## Ag2TlInI4 (P2/m)
MACE-MPA-0 (machine-learned potential) results
bulk elastic modulus: 24 GPa

## Ti3Ru (Immm)
PBEsol results
volume: 15.2 Å³/atom

## GaAlP2 (P-4m2), under biaxial strain of -0.8% in the (110) plane
LDA results
volume: 19.9 Å³/atom

## Pt (Fm-3m), under biaxial strain of +1.5% in the (111) plane
r2SCAN results
average DOS within approximately ±0.2 eV of the Fermi level: 1.705 states/eV per atom
average v_F: 4.336 10⁵ m/s
Drude plasma energy ħω_p averaged over directions: 8.896 eV
free-carrier plasma energy in the ab plane: 8.648 eV
unscreened plasma frequency along c: 9.373 eV
direction-averaged resistivity scaling figure of merit (ρ_0λ): 3.688 10⁻¹⁶ Ω m²
experiment: unstrained Pt (Fm-3m): plasma energy 5.1 eV; unstrained Pt (fcc, Fm-3m): plasma energy 5.15 eV (optical)

## Fe3NiCo2 (Cmmm)
HSE06 results
remark: doubtful: the cell isn't fully relaxed
frequency of the lowest Γ-point optical mode (negative values denote imaginary frequencies): 119.5 cm^-1

## NbCr2C2 (R-3m)
r2SCAN results
calculated density: 6.993 g/cc
mean distance to the closest neighbouring atom: 2.008 Å
unit-cell edge length a: 2.971 Å
unit-cell parameter c: 20.58 Å
mean Cr-site bond distance (CN = 3): 1.952 Å

## Ir4Ru (I4/m)
HSE06 results
average DOS within approximately ±0.4 eV of the Fermi level: 0.696 states/eV per atom
maximum zone-centre vibrational frequency of the computational cell: 227.7 cm^-1

## ZnLa2 (Cmcm)
HSE06 results
volume: 31.0 Å³/atom

## PdB (Cmcm), on the lattice of NiB
r2SCAN-L results
average DOS within approximately ±0.2 eV of the Fermi level: 0.217 states/eV per atom
average v_F: 7.114 10⁵ m/s

## CaAl2Te4 (Cccm)
r2SCAN results
E_f: -0.94 eV/atom

## Sr2AuP (Fm-3m)
r2SCAN results
m_e*: 0.17 m₀

## Ti3W5 (Cmmm)
PBEsol results
bulk elastic modulus: 233 GPa

## CaPdF6 (Fm-3m)
HLE17 results
remark: doubtful
m_e*: 2.23 m₀

## MgCu2SiSe4 (Pmn21), +1.2% uniaxial strain along [010]
HSE06 results
theoretical minimum vertical band gap: 2.104 eV

## CuAl5 (P-3m1)
OFR2 results
volume: 15.0 Å³/atom

## TiOsTl2 (F-43m)
PBEsol results
volume: 18.7 Å³/atom

## SnGeSiO6 (P312), under biaxial strain of -1.5% in the (0001) plane
r2SCAN results
theoretical energy gap: 3.33 eV

## MgCd2WO6 (R3)
HSE06 results
theoretical energy gap: 4.05 eV

## Ag3H2F (I4/mmm)
evGW0@r2SCAN results
theoretical energy gap: 1.36 eV

## BaMgS2 (Pmmn)
LDA results
E_f: -1.89 eV/atom

## NaZnCl3 (R-3)
HSE06 results
theoretical energy gap: 5.57 eV

## V6WGe (Pm-3)
r2SCAN results
volume: 13.7 Å³/atom

## hexagonal WSi2
PBEsol results
remark: without LO-TO splitting
ω_max(Γ): 419 cm^-1
experiment: WSi2 (I4/mmm): highest zone-centre phonon 450 cm⁻¹ (film, Raman scattering)

## La2RuGe (Amm2)
rMS-RPBEl results
volume: 25.1 Å³/atom

## Sc2C (P-3m1), +1% biaxial strain in the (0001) plane, other dimensions held
WC results
frequency of the lowest Γ-point optical mode (negative values denote imaginary frequencies): 206.9 cm^-1

## AgGaGeSe4 (I-4)
WC results
volume: 25.2 Å³/atom

## Hf3C2 (R3m)
PBEsol results
average DOS within approximately ±0.2 eV of the Fermi level: 0.618 states/eV per atom
Drude plasma energy ħω_p averaged over directions: 2.783 eV
free-carrier plasma energy in the ab plane: 3.080 eV
unscreened plasma frequency along c: 2.065 eV
direction-averaged resistivity scaling figure of merit (ρ_0λ): 21.93 10⁻¹⁶ Ω m²
in-plane ρλ product: 19.19 10⁻¹⁶ Ω m²

## Ni2Ta4S11O (Cm)
r2SCAN+rVV10 results
remark: doubtful: it includes the strain energy of another functional's geometry
E_f: -1.02 eV/atom

## hcp Co (P6_3/mmc)
HISS results
remark: doubtful: it relaxed to a cell whose proportions differ from the given one's by over 8%
magnetization M: 2.05 μ_B/atom
experiment: saturation moment per atom 1.715 μB (extrapolated to 0 K)

## HgPbSe2 (P-4m2), under biaxial strain of +2% in the (110) plane
HSE06 results
volume: 34.7 Å³/atom

## CoNi (R-3m)
r2SCAN results
volume: 10.6 Å³/atom

## Sr5S4Te (I4/m)
PBEsol results
volume: 28.5 Å³/atom